DFT results

crystal  space group  case  measured  theory  remark  result
Ni$_{2}$PtMnMo$_{4}$  P4/mmm  -  -  BLYP  -  N(E) within ~0.4 eV of E$_{F}$ 0.737 states/eV per atom
WVSe2Te2  P-6m2  S substituting for Se, 1 in 8  -  DFT-LDA  -  N(E) within ~0.4 eV of E$_{F}$ 0.410 states/eV per atom; spin polarization near E$_{F}$ -16.95 %; net spin magnetisation per cell 2.848 Bohr magnetons; largest atomic spin magnetic moment 0.770 Bohr magnetons
iridium (Ir)  Cmcm  -  Ir (Fm-3m): product of resistivity and mean free path = 3.8 10⁻¹⁶ Ω m² (film, 295 K, by Fuchs' model, Fuchs-Sondheimer fit of resistivity against thickness)  DFT (PBEsol)  -  N(E) within ~0.4 eV of E$_{F}$ 1.182 states/eV per atom; free-carrier plasma energy averaged over all directions 9.344 eV; ρ$_{0λ}$ averaged over transport directions 3.856 10⁻¹⁶ Ω m²
Al$_{10}$MoW  P312  Fe substituting for Al (site 5 of 5), 1/40 substitution  -  r2SCAN meta-GGA  -  N(E) within ~0.4 eV of E$_{F}$ 0.216 states/eV per atom; spin polarization near E$_{F}$ -8.34 %; largest atomic spin magnetic moment 2.853 Bohr magnetons
Zr$_{3}$STe$_{5}$  P3m1  -  -  r²SCAN+rVV10  -  N(E) within ~0.4 eV of E$_{F}$ 0.250 states/eV per atom
Al$_{2}$SrSi$_{2}$  P-3m1  -  -  PBE+D4  -  N(E) within ~0.4 eV of E$_{F}$ 0.120 states/eV per atom
W$_{3}$NbS$_{8}$  Pmm2  -  -  DFT-LDA  -  N(E) within ~0.4 eV of E$_{F}$ 0.227 states/eV per atom
Hf$_{2}$SSe$_{2}$Te  Pm  neutral Se antisite on the S site, 24-atom host supercell  -  rev-vdW-DF2  doubtful  N(E) within ~0.4 eV of E$_{F}$ 0.106 states/eV per atom